Calculated properties

Within hybrid DFT (HSE06), AgLaZnIn2 (I4mm, No. 107) is found to have an energy of formation of -0.44 eV/atom.
Within DFT (r2SCAN), TlBiO4 (Cmmm) (remark: doubtful: a reported test of magnetic order or of stability may not show what is said of it) is found to have a highest zone-centre vibration of the computed cell of 624.4 cm⁻¹.
MoRu (P2_1/m, No. 11) was studied in DFT (r2SCAN), where its volume equals 14.7 Å³/atom.
KCaP (P4/nmm, No. 129) was studied in PET-MAD-S 1.6 (machine-learned potential), where its volume equals 31.2 Å³/atom.
r-BN (R3m) (-1.5% uniaxial strain along [11-20]) was studied in rev-vdW-DF2, where its theoretical band gap equals 4.01 eV. In the lab, unstrained BN (3-layer polytype, R3m) shows an optical gap of 5.95 eV (8 K, micro-photoluminescence).
Within DFT (r2SCAN), TaTiSi2C4 (P3m1, No. 156) is found to have a density of states within about 0.2 eV of the Fermi level of 0.277 states/eV per atom.
Within MACE-MPA-0 (machine-learned potential), K2NbRuO6 (Fm-3m) is found to have a longitudinal speed of sound in a polycrystal of 7.464 km/s, a transverse speed of sound in a polycrystal of 4.144 km/s and an elastic Debye temperature of 587.6 K.
WV4C5 (P-6m2, No. 187) (cell parameters taken from WMo4C5) was studied in hybrid DFT (HSE06), where its density of states within about 0.2 eV of the Fermi level equals 0.164 states/eV per atom, its spin polarisation near the Fermi level equals 30.15 % and its largest spin moment on one atom equals 0.980 μB.
BaScAgSe3 (Cmcm, No. 63) was studied in DFT (r2SCAN), where its hole mass (harmonic mean over directions) equals 0.448 m_e.
Within DFT-PBEsol, HfMo2CN2 (I4mm, No. 107) is found to have a lowest optical phonon at the zone centre (negative if imaginary) of -164.4 cm⁻¹.
Gd2MnFe2 (Immm) (at 2.5 GPa) was studied in DFT-PBEsol, where its longest distance from Gd to its first shell of neighbours equals 3.268 Å and its change in volume equals -2.205 %.
Within DFT-PBEsol, RbInAsH (P3m1) (remark: without LO-TO splitting) is found to have a top optical phonon of 1405 cm-1.